| Crystal | Symmetry | Case | Functional | Result | experimental value |
|---|---|---|---|---|---|
| EuCuBi | P63/mmc | - | SevenNet-0 (machine-learned potential) | formation energy -0.53 eV/atom | - |
| MgZrPd | P-62m | - | SevenNet-l3i5 (machine-learned potential) | lowest optical phonon at the zone centre (negative if imaginary) 53.05 cm⁻¹ | - |
| LaScAl₂O₆ | P3̄m1 | +1% axial strain in the [112̄0] direction | PBE0 | onset of strong absorption (10 per μm) 6.332 eV; reflectance at 589 nm 9.186 %; refractive index at 589 nm 1.870; extinction coefficient at 589 nm 0.000; refractive index at 193 nm 2.329; extinction coefficient at 193 nm 0.193 | - |
| CsRbP₂O₅ | P1 | - | DFT (r2SCAN) | computed smallest direct gap 4.827 eV | - |
| Pb₂Ti₃O₈ | C2/m | - | HLE16 | mean electron effective mass 1.94 m_e | - |
| SrLa₂ZrO₆ | R3̄ | - | DFT-PBEsol | computed smallest direct gap 4.166 eV | - |
| copper antimony disulfide (CuSbS₂) | R3m | - | MACE-MPA-0 (machine-learned potential) | formation energy -0.03 eV/atom | CuSbS2 (Pnma): formation enthalpy -127 kJ/mol (at 298 K, by electromotive force measurements) |
| Zr₈Cu₂AsP | P4/m | P = 20 GPa | AM05 | computed band gap 0.00 eV | - |
| Y₂Ni₃ZnGe₄ | P4̄m2 | - | DFT-PBEsol | density of states within about 0.2 eV of the Fermi level 0.367 states/eV per atom | - |
| MgSn₂PbTe₄ | P2/m | - | PET-MAD-S 1.6 (machine-learned potential) | shear modulus (Hill average) 22.78 GPa; Young's modulus (Hill average) 57.65 GPa; Poisson's ratio (Hill average) 0.266; longitudinal speed of sound in a polycrystal 3.340 km/s; transverse speed of sound in a polycrystal 1.887 km/s; elastic Debye temperature 197.3 K | - |
| AcCd₂BiO₆ | R3 | biaxially strained by -3.6% in the (0001) plane, cell otherwise fixed | DFT-PBEsol | energy relative to the unstrained cell 42.64 meV/atom; mean in-plane stress, positive in tension -13.08 GPa | - |
| Pt5Au | Cmmm | - | DFT (r2SCAN) | volume 15.7 Å³/atom | - |
| MnFe₃Ni₈ | Fmmm | - | WC | net magnetic moment 1.35 μB/atom | - |
| germanium diselenide (GeSe₂) | I4̄2d | - | GW (G0W0@HSE06) | computed smallest direct gap 3.421 eV | GeSe2 (P21/c): band gap 2.5 eV (crystalline) |
| Cd₅S₃Se₂ | Immm | [001], [100] shear strain component = +2.25% | hybrid DFT (HSE06) | mean distance to the nearest neighbour 2.715 Å; shortest distance from Cd to its first shell of neighbours 2.692 Å; longest distance from Cd to its first shell of neighbours 2.901 Å | - |
| cesium bismuth telluride (CsBi₄Te₆) | C2/m | biaxially strained by +2% in the (100) plane, cell otherwise fixed | DFT (r2SCAN) | energy relative to the unstrained cell 5.629 meV/atom; mean in-plane stress, positive in tension 1.099 GPa | - |